Simulation summary

Within PBEsol, orthorhombic W2MoO9 (Cmmm) (+2% (010) biaxial strain) is found to have a cell volume per atom of 15.4 Å³/atom. A sheet of GeSSe was studied in r2SCAN, where its computed E_g (direct) equals 0.961 eV. trigonal MgZnO2 (P3m1) was studied in HSE06@PBE, where its computed E_g (direct) equals 3.465 eV. Experimentally, MgZnO2 (alloy, P63mc) has a band gap of 4.5 eV (film). Within PBEsol, hexagonal close-packed metallic silver (+1.5% (0001) biaxial strain) is found to have a DOS within ~0.2 eV of E_F of 0.290 states/eV per atom, an average band velocity magnitude at E_F of 12.87 10⁵ m/s and a mean in-plane stress σ_∥ (positive = tensile) of 2.785 GPa. α-mercury diiodide was studied in PET-OMAD-S+D3(BJ) (machine-learned potential), where its cell volume per atom equals 36.5 Å³/atom. Experiment gives HgI2 (P42/nmc) a volume of 39.46 Å³/atom (diffraction). Within PBEsol+D3(BJ), cubic zinc telluride (F-43m) (-3% biaxial strain in (110), no Poisson relaxation) is found to have a computed electronic band gap of 1.57 eV. As measured, unstrained ZnTe (cubic, F-43m) has a band gap of 2.25 eV (300 K). Within LAK, tetragonal CsRbPb2Br6 (P4/mmm) is found to have a cell volume per atom of 42.7 Å³/atom. tetragonal rubidium azide (P4/mmm) was studied in r2SCAN, where its computed E_g (direct) equals 4.169 eV. Within r2SCAN, rhombohedral Bi2SeTe2 (R3m) (remark: doubtful: it includes the strain energy of another functional's geometry) is found to have an E_form of -0.30 eV atom⁻¹. Measurements on Bi2SeTe2 (R-3m) find a formation enthalpy of -112 kJ/mol. monoclinic Pb2SSe (P2/m) (+2% biaxial strain in (010), no Poisson relaxation) was studied in PBEsol, where its mean distance to the closest neighbouring atom equals 3.015 Å, its shortest Se–X distance (X in the first shell) equals 3.054 Å and its maximum first-shell Se–neighbour separation r_max equals 3.097 Å. Within PBE, monoclinic SnSiO4 (C2) (+2.4% (010) biaxial strain) is found to have a computed E_g (direct) of 2.339 eV. cubic IrCoAl2 (Fm-3m) was studied in PBEsol, where its DOS within ~0.2 eV of E_F equals 0.387 states/eV per atom and its average band velocity magnitude at E_F equals 3.634 10⁵ m/s. PbSi3C4 (P3m1) (+1.5% uniaxial strain along [11-20]) was studied in MACE-MPA-0 (machine-learned potential), where its softest optical mode frequency at q = 0 (negative if unstable) equals 88.61 cm^-1. rhombohedral Mg2SiCO6 (R32) was studied in PBE (remark: doubtful), where its m_e* equals 0.71 mₑ. Within PBEsol, tetragonal lithium tetrathiophosphate (I-42m) (+2% [110] uniaxial strain, lateral dimensions fixed) (remark: doubtful) is found to have a directional harmonic mean hole mass ⟨1/m_h*⟩⁻¹ of 1.287 mₑ. rhombohedral GaAlSb2 (R3m) was studied in WC, where its directional harmonic mean hole mass ⟨1/m_h*⟩⁻¹ equals 0.080 mₑ. tetragonal Hf2GeSiO8 (I-4) was studied in SevenNet-l3i5+D3(BJ) (machine-learned potential), where its softest optical mode frequency at q = 0 (negative if unstable) equals 132.7 cm^-1. Within PET-OMat-S (machine-learned potential), monoclinic FeCo2NiB4 (Pm) is found to have a softest optical mode frequency at q = 0 (negative if unstable) of 187.1 cm^-1. trigonal YScGaN3 (P3m1) was studied in PBEsol, where its density equals 5.870 g/cm³, its mean distance to the closest neighbouring atom equals 2.237 Å, its cell length a equals 3.233 Å, its c-axis length equals 15.36 Å and its average distance from the Ga site to its 6 nearest neighbors equals 2.198 Å. Within AM05, Zn3CdSn2O8 (Pm) (-2.4% uniaxial strain along [001]) is found to have a directional harmonic mean hole mass ⟨1/m_h*⟩⁻¹ of 1.296 mₑ. Within PBEsol, orthorhombic YAl2N3 (Cmc2_1) (-1% [010] uniaxial strain) is found to have a m_e* of 0.60 mₑ. PtCuAl4 (P4/mmm) was studied in SevenNet-l3i5 (machine-learned potential), where its cell volume per atom equals 17.4 Å³/atom. orthorhombic AlPb2TaO6 (Amm2) was studied in SevenNet-l3i5 (machine-learned potential) (remark: without LO-TO splitting), where its highest optical phonon frequency at Γ equals 703 cm^-1. zinc-blende SiGe (+1% [111] uniaxial strain) was studied in PBEsol (remark: doubtful: the k-points may have missed a band edge, or a crossing of bands), where its m_e* equals 0.28 mₑ. orthorhombic MgSnTa2O8 (Amm2) (-0.5% (010) biaxial strain) was studied in PBE, where its m_e* equals 1.02 mₑ. LaAgCu (P-6m2) was studied in vdW-DF, where its E_form equals -0.27 eV atom⁻¹. Within PET-OMAD-S (machine-learned potential), trigonal NbSi3C2Ge2 (P3m1) (remark: doubtful: it includes the strain energy of another functional's geometry) is found to have an E_form of 0.17 eV atom⁻¹. Within GLLB-SC, monoclinic SnPtS4 (P2/m) (+2% (001) biaxial strain) is found to have a computed E_g (direct) of 1.696 eV. monoclinic Ge5Si11 (Pm) (-2% (010) biaxial strain) was studied in PET-OMAD-S (machine-learned potential), where its E_strained − E_unstrained equals 8.511 meV atom⁻¹ and its mean in-plane stress σ_∥ (positive = tensile) equals -3.331 GPa. Within LDA, trigonal MnCo2 (P-3m1) (external pressure of 5 GPa) is found to have a cell length a of 2.381 Å, a c-axis length of 5.853 Å, a density of 9.983 g/cm³, a mean distance to the closest neighbouring atom of 2.369 Å, a shortest Mn–X distance (X in the first shell) of 2.369 Å and a maximum first-shell Mn–neighbour separation r_max of 2.381 Å. tetragonal SrPdZnGe2 (I-4m2) (+1.5% [100] uniaxial strain) was studied in PBE, where its cell volume per atom equals 20.6 Å³/atom. Within PBE0, zinc-blende indium monophosphide is found to have a computed E_g (direct) of 1.730 eV. Measurements on InP (F-43m) find a band gap of 1.35 eV (cubic (-43m)).